Computed values

| Compound | Space group | Case | Theory | Remark | Result | experiment |
|---|---|---|---|---|---|---|
| MgVO3 | Cmcm, No. 63 | (100) plane strained biaxially by +1.6% | HSE06 | - | harmonic average of the effective mass of holes over crystal directions 4.919 m_e; largest local magnetic moment (spin contribution) 1.029 Bohr magnetons; E(ε) − E(0) 5.900 meV per atom; mean in-plane normal stress in the tension-positive convention 4.359 GPa | - |
| S | I4/mmm, No. 139 | at 2 GPa | r2SCAN+D3(BJ) | without LO-TO splitting | top zone-centre optical mode 756 1/cm | S (orthorhombic S8, Fddd) at ambient pressure: highest zone-centre phonon 470 cm⁻¹ (powder, Raman) |
| Ir6NiRu | Cmmm, No. 65 | (001) plane strained biaxially by +1.2% | PBEsol | doubtful: the average over energy may be far from the value at the Fermi level itself, and can even change the other way | average DOS within approximately ±0.2 eV of the Fermi level 1.119 states/eV per atom | - |
| Ta6Sn2As | P-62m, No. 189 | - | PBEsol | - | formation enthalpy -0.10 eV atom⁻¹ | - |
| Li2GaAlO4 | Pmn2_1, No. 31 | - | rSCAN | - | electron effective mass m* 0.43 m_e | - |
| Mg5NiIn | P4/mmm, No. 123 | +1.5% (001) biaxial strain, out-of-plane dimension fixed | PBEsol | - | average DOS within approximately ±0.2 eV of the Fermi level 0.406 states/eV per atom; E(ε) − E(0) 2.919 meV per atom; mean in-plane normal stress in the tension-positive convention 1.576 GPa | - |
| Hf3Zr2N4 | C2/m, No. 12 | - | r2SCAN | - | length of lattice vector a 10.59 angstrom; b-axis lattice constant 3.198 angstrom; cell parameter along the c axis 7.929 angstrom; theoretical density 10.95 g/cm3; avg. NN distance rNN 2.224 angstrom; lattice parameter β (conventional cell) 119.1 ° | - |
| Ni3In4Sn | P4mm, No. 99 | +1.5% strain applied along the [110] axis | PBEsol | - | calculated band-gap energy 0.00 eV | - |
| CdH2F4 | Fddd, No. 70 | - | PBEsol | - | lowest optical-branch frequency at the BZ center (negative for an imaginary mode) 49.03 1/cm; direction-averaged optical dielectric constant 2.339; n_avg (long-wavelength limit, mean over directions) 1.529 | - |
| ZrTi2PdSi4 | Pm, No. 6 | (010) plane strained biaxially by +2.4% | PBEsol | - | average DOS within approximately ±0.2 eV of the Fermi level 0.464 states/eV per atom; E(ε) − E(0) 11.02 meV per atom; mean in-plane normal stress in the tension-positive convention 4.744 GPa | - |
| PbSnBi2 | Fm-3m, No. 225 | - | r2SCAN+SOC | - | average DOS within approximately ±0.2 eV of the Fermi level 0.619 states/eV per atom; Fermi velocity averaged over the Fermi surface 9.561 10⁵ m/s | - |
| KYbBr3 | Pm-3m, No. 221 | - | MACE-MPA-0 (machine-learned potential) | - | G_VRH 11.28 GPa; modulus of elasticity (Hill average) 28.73 GPa; second-order elastic constant C11 44.38 GPa; second-order elastic constant C12 9.50 GPa; second-order elastic constant C44 8.37 GPa; ν (Hill average) 0.273 | - |
| RbLiCuAs | P2_1/m, No. 11 | +3% (001) biaxial strain, out-of-plane dimension fixed | DSH | - | calculated direct band gap 2.106 eV | - |
| Ta5Ru | Cmmm, No. 65 | applied [010]–[100] shear of +3% | HISS+SOC | - | average DOS within approximately ±0.2 eV of the Fermi level 0.602 states/eV per atom; E(ε) − E(0) 3.256 meV per atom; shear stress τ 2.070 GPa | - |
| SrC2 | C2/m | - | HSE06 | - | calculated band-gap energy 3.60 eV | - |
| Cd5Zn2Se7 | R3m, No. 160 | (0001) plane strained biaxially by +1.5% | HSE06 | - | volume 27.8 Å³ per atom | - |
| YbZnSbF | P4/nmm, No. 129 | keeping the EuZnSbF lattice | PBEsol | - | avg. NN distance rNN 2.543 angstrom; ⟨d⟩ from the Yb site to its 4 NNs 2.350 angstrom | - |
| SnTiBr6 | Fm-3m, No. 225 | - | PBEsol | - | formation enthalpy -1.05 eV atom⁻¹ | - |
| Sn3Pb3C4Ge2 | Pmm2, No. 25 | - | HSE06 | doubtful: it includes the strain energy of another functional's geometry | formation enthalpy 1.00 eV atom⁻¹ | - |
| C3S8 | P-1, No. 2 | at 1.5 GPa | LDA | - | volume 17.2 Å³ per atom | C3S8 (P-1) at ambient pressure: volume 20.98 Å³/atom (diffraction) |
| V4Pd5Pt3 | C2 | - | PBEsol | - | volume 14.0 Å³ per atom | - |
| B2F3I3 | P-6, No. 174 | at 1 GPa | GW (G0W0@PBEsol) | - | calculated direct band gap 4.621 eV | - |
| LiI | P6_3/mmc, No. 194 | - | rev-vdW-DF2 | - | theoretical density 4.226 g/cm3; avg. NN distance rNN 2.974 angstrom; length of lattice vector a 4.192 angstrom; cell parameter along the c axis 6.911 angstrom; ⟨d⟩ from the Li site to its 4 NNs 2.974 angstrom | a = 4.48 Å (hexagonal); LiI (Fm-3m): density 4.08 g/cm³ (298 K, Eu-activated) |
| C4H9NS3 | P2_12_12_1, No. 19 | - | rVV10 | - | volume 11.9 Å³ per atom | - |